Simulation summary

aluminium tantalate (AlTaO4) (No. 15) was studied in r2SCAN meta-GGA (remark: doubtful: it includes the strain energy of another functional's geometry), where its total-energy difference E − E_P-4m2 equals -156.7 meV per atom.
Within r2SCAN meta-GGA, Cs3Mn2NiO6 (No. 1) is found to have a magnetization M of 0.2 Bohr magnetons per atom.
kyanite (Al2SiO5) (P-1) (+3% uniaxial strain along [001], other dimensions held) was studied in SevenNet-0+D3(BJ) (machine-learned potential), where its elastic strain energy equals 8.059 meV per atom and its uniaxial stress (+ tensile, − compressive) equals 9.105 GPa.
Within DFT (PBEsol), SnZrSi2O8 (No. 119) (lattice parameters set to SnGeSi2O8 values) is found to have a min. optical phonon freq. at Γ (imag. as negative) of -66.57 cm⁻¹, a direction-averaged optical dielectric constant of 3.968, a long-wavelength refractive index n∞ averaged over polarisation directions of 1.992 and a ne − no of 0.024.
Within DFT (PBE), Ru2IrCo (P3m1) is found to have a N(E) within ~0.4 eV of EF of 1.028 states/eV per atom, a spin polarization ratio near the Fermi energy of -7.20 % and a maximum local spin moment of 1.787 μ_B.
SrNdV2O5 (No. 123) was studied in HSE06 hybrid DFT (remark: doubtful), where its magnetization M equals 0.9 Bohr magnetons per atom.
Within PET-MAD-S 1.6+D3(BJ) (machine-learned potential), BiSbTe3 (No. 160) is found to have a B0 of 28 GPa.
copper thiophosphate (Cu3PS4) (No. 31) was studied in LAK (remark: doubtful: it includes the strain energy of another functional's geometry), where its enthalpy of formation equals -0.4 eV per atom.
Measurements on unstrained Cu2O (Pn-3m) find an electron mass of 0.99 m_e. cuprite (copper(I) oxide) (under +4.5% shear between [001] and [110]) was studied in DFT-LDA, where its electron band mass equals 0.97 mₑ.
Ti2HgN2 (No. 99) was studied in DFT (PBE), where its N(E) within ~0.2 eV of EF equals 0.468 states/eV per atom.
A sheet of InB2N3 (+3% uniaxial strain in its plane, at right angles to a shortest lattice vector) was studied in PET-OMAD-S (machine-learned potential), where its elastic strain energy equals 16.24 meV per atom and its uniaxial membrane stress (negative in compression) equals 4.932 N/m.
VPd3 (No. 69) was studied in DFT (PBE), where its N(E) within ~0.4 eV of EF equals 0.892 states/eV per atom and its maximum local spin moment equals 1.096 μ_B.
Within DFT (PBEsol), NaSn2 (No. 139) (lattice parameters set to NaIn2 values) is found to have a min. optical phonon freq. at Γ (imag. as negative) of 42.69 cm⁻¹.
AuScO2 (No. 194) ((0001) biaxial strain, ε = +3%) was studied in DFT (PBEsol), where its unit cell dimension a equals 3.309 Å, its unit-cell edge length c equals 11.91 Å, its density equals 8.055 g/cm³, its longest O bond length in the first coordination shell equals 2.134 Å and its strain perpendicular to the (0001) plane equals -1.812 %.
ordered In0.5Al0.5As (No. 187) was studied in r2SCAN meta-GGA, where its volume equals 25 Å³ per atom.
MnFe6Pt2Ni (P4mm) was studied in DFT (PBEsol) (remark: doubtful), where its magnetization M equals 1.5 Bohr magnetons per atom.
In the lab, MgO (rock-salt, Fm-3m) shows a band gap of 7.8 eV (approximate). wurtzite MgO (P63mc) was studied in WC, where its computed lowest direct band-gap energy E_dir equals 3.368 eV.
Experiment gives unstrained SnSb (Fm-3m) a volume of 28.79 Å³/atom (diffraction). tin antimonide (SnSb) (No. 123) (ε_[110] = -0.75%, uniaxial) was studied in PET-OMAD-S (machine-learned potential), where its volume equals 28 Å³ per atom.
GeSi6C7 (R3m) was studied in SevenNet-0 (machine-learned potential), where its C44 equals 102.6 GPa.
Within r2SCAN meta-GGA, B20 CoGe (P213) (at 2 GPa) is found to have a volume of 12 Å³ per atom.
Within DFT (PBE), ordered Ge1.5Si1.5N4 (No. 9) (pressurized to 5 GPa) is found to have a computed band gap of 3.5 eV.
NaCsGeCl6 (No. 216) ((110) biaxial strain, ε = +1.6%) was studied in CHGNet 0.3.0 (machine-learned potential), where its elastic strain energy equals -0.216 meV per atom and its avg. in-plane stress (+ = tension) equals 0.292 GPa.
Within DFT-LDA, NiSnNb2O8 (No. 12) is found to have a maximum local spin moment of 1.492 μ_B.
HgMgSnSe2S2 (No. 5) was studied in GLLB-SC, where its electron band mass equals 0.24 mₑ.